First-principles data

## NaCrS2 (P-3m1)
LDA results
volume: 16.8 Å³/atom
measured: NaCrS2 (R-3m): volume = 17.67 Å³/atom (4 K, diffraction)

## Al3 Mg2 Rh1 (R-3m), under 20 GPa
HSE results
volume: 14.4 Å³/atom

## As1 Cu3 S4 (Pm)
r²SCAN results
volume: 18.4 Å³/atom
measured: As1 Cu3 S4 (Pmn21): volume = 18.46 Å³/atom (diffraction)

## Lu2 O12 Pb2 W2 Zn1 (R-3)
MACE-MPA-0+D3(BJ) (machine-learned potential) results
volume: 12.7 Å³/atom

## Ag2 Mg2 Sb4 Sr3 (P-3m1)
r²SCAN results
volume: 29.5 Å³/atom

## Cu2 O2 Sr1 (I4_1/amd)
GGA-PBEsol results
volume: 14.3 Å³/atom

## Cl4 H2 Sn2 (P2_1/c)
r2SCAN+rVV10 results
volume: 24.6 Å³/atom

## Cu2 Pt4 S3 Se3 (P3m1)
r²SCAN results
volume: 18.1 Å³/atom

## Cu1 Fe1 Nb3 (Fmmm), -2.25% biaxial strain parallel to (001)
GGA-PBEsol results
volume: 15.3 Å³/atom

## Ca2 Cr2 Cu2 S5 Te1 (Pm)
GGA-PBEsol results
volume: 18.5 Å³/atom

## Mg4 S1 Se4 Zn1 (P1), -3% axial strain in the [001] direction
HSE results
volume: 24.6 Å³/atom

## Ba1 Cl10 Ga2 Sr1 (Imm2)
r²SCAN results
volume: 26.1 Å³/atom

## Ni1 O1 Zr3 (Cmcm), -3% biaxial strain parallel to (001)
GGA-PBEsol results
volume: 15.0 Å³/atom

## MoSi2-type Ti2Pd (I4/mmm), +1% axial strain in the [001] direction
GGA-PBEsol results
volume: 15.5 Å³/atom
measured: unstrained Ti2Pd (I4/mmm): volume = 16.00 Å³/atom (diffraction)

## As1 Bi1 Cd1 O5 (P-1), +1.5% biaxial strain parallel to (001)
r²SCAN results
volume: 14.9 Å³/atom

## Al1 Bi1 S1 (Pnma)
r²SCAN results
volume: 26.9 Å³/atom

## C3 Ge3 Si4 (R3m), under 6 GPa
PET-OMat-S (machine-learned potential) results
volume: 14.4 Å³/atom

## C4 Co1 Hg1 N4 Se4 (I-4)
HSE results
volume: 24.7 Å³/atom
measured: volume = 21.00 Å³/atom (213 K, diffraction)

## Ge1 Ni1 (Pm-3m)
CHGNet 0.3.0 (machine-learned potential) results
remark: doubtful: it relaxed to a cell whose proportions differ from the given one's by over 8%
volume: 13.2 Å³/atom
measured: Ge1 Ni1 (Pnma): volume = 13.40 Å³/atom (diffraction)

## hcp Ru (P6_3/mmc), -1.5% axial strain in the [11-20] direction
EAM (force field) results
volume: 13.5 Å³/atom
measured: unstrained Ru (P63/mmc): volume = 13.57 Å³/atom (diffraction)

## Pd3 S1 (Cmcm), -1% biaxial strain parallel to (010)
GGA-PBEsol results
volume: 15.0 Å³/atom

## C4 Mo1 Si1 Ti2 (P3m1)
HSE results
volume: 12.1 Å³/atom

## Rh (Fm-3m), +1% uniaxial strain along [110]
r²SCAN results
volume: 13.8 Å³/atom
measured: unstrained Rh (Fm-3m): volume = 13.75 Å³/atom (diffraction)

## In1 O8 Sc1 Se2 (P-3m1)
MS2 results
volume: 17.1 Å³/atom